DFT results

vdW-DF3-opt2 predicts that CsMg$_3$ZnPAs$_2$ (#25) (-1% (010) biaxial strain) has a theoretical smallest direct gap of 0.939 eV.

HSE06 predicts that Ta$_4$Ir$_5$P$_5$ (#82) (at 2 GPa) has a theoretical smallest direct gap of 1.779 eV and a hole mass (harmonic mean over directions) of 1.947 m_e.

HSE06 predicts that AgZn$_2$GaO$_4$ (#121) (at 4 GPa) has a theoretical smallest direct gap of 1.936 eV.

HSE06+D3(BJ) gives SnZnSe2 (P3m1) a theoretical smallest direct gap of 1.055 eV.

Experiment gives unstrained AgGaS2 (chalcopyrite, I-42d) a band gap of 2.63 eV (direct). HSE06 gives chalcopyrite AgGaS$_2$ (+3.6% (100) biaxial strain) a theoretical smallest direct gap of 2.168 eV, a hole mass (harmonic mean over directions) of 0.622 m_e and a median energy of the optical transitions of 6.842 eV.

PBEsol+D3(BJ) gives SbCl$_5$ (#194) (at 1 GPa) a theoretical smallest direct gap of 1.442 eV.

HSE06+D3(BJ) predicts that WMo$_2$S$_5$Te (#156) has a theoretical smallest direct gap of 1.177 eV.

HSE06 gives Sn$_2$SSe$_3$ (#31) a theoretical smallest direct gap of 1.357 eV.

HSEsol predicts that TlHBr$_2$ (#140) has a theoretical smallest direct gap of 3.312 eV and a hole mass (harmonic mean over directions) of 0.592 m_e.

BEEF-vdW gives In$_2$P$_2$SnO$_8$ (#147) a theoretical smallest direct gap of 3.376 eV.

HSE06 gives Mg$_2$Cd$_3$Se$_3$Te$_2$ (#160) (-4.5% (10$\bar{1}$0) biaxial strain, out-of-plane dimension fixed) a theoretical smallest direct gap of 1.222 eV.

CAM-B3LYP gives CoPTe (#198) a theoretical smallest direct gap of 4.033 eV.

DD-RSH-CAM gives C$_{14}$H$_{12}$N$_2$O$_4$ (#2) a theoretical smallest direct gap of 5.866 eV.

HSE06 gives Li$_2$ZnSiTe$_4$ (#82) a theoretical smallest direct gap of 2.671 eV and a hole mass (harmonic mean over directions) of 0.395 m_e.

HSE06 predicts that NaBrF$_2$ (#166) (at 15 GPa) has a theoretical smallest direct gap of 2.290 eV.

Measurements on CsMgCl3 (P63/mmc) find a band gap of 8.5 eV. r²SCAN predicts that hexagonal CsMgCl$_3$ has a theoretical smallest direct gap of 6.109 eV.

HSE03 gives Zn$_2$OSe (#129) a theoretical smallest direct gap of 1.609 eV.

PBEsol predicts that Lu$_2$S$_3$ (#62) ([001] axis strained uniaxially by +2%) has a theoretical smallest direct gap of 0.490 eV.

HSE06 predicts that Pb$_4$CdTe$_5$ (#12) (at 1.5 GPa) has a theoretical smallest direct gap of 1.351 eV.

DD-RSH-CAM predicts that H8NC3Cl (P21/c) has a theoretical smallest direct gap of 9.492 eV.

In the lab, InAs (wurtzite, P63mc) shows a band gap of 0.48 eV (nanostructure, 10 K, polarized photocurrent spectroscopy). PBE0 gives wurtzite InAs (P63mc) (+3% uniaxial strain along [0001], other dimensions held) a theoretical smallest direct gap of 0.854 eV.

Experimentally, AgGaTe2 (I-42d) has a band gap of 1.35 eV (chalcopyrite). HSE06 gives chalcopyrite AgGaTe$_2$ a theoretical smallest direct gap of 1.188 eV and a hole mass (harmonic mean over directions) of 0.211 m_e.

GW (G₀W₀@PBEsol) gives Mg$_2$Ti$_2$Ir$_2$InAl (#115) (+1% (001) biaxial strain, out-of-plane dimension fixed) a theoretical smallest direct gap of 1.303 eV and a median energy of the optical transitions of 2.883 eV.

r2SCANh predicts that Cu4Hg2SnGeSe8 (Amm2) has a theoretical smallest direct gap of 0.297 eV.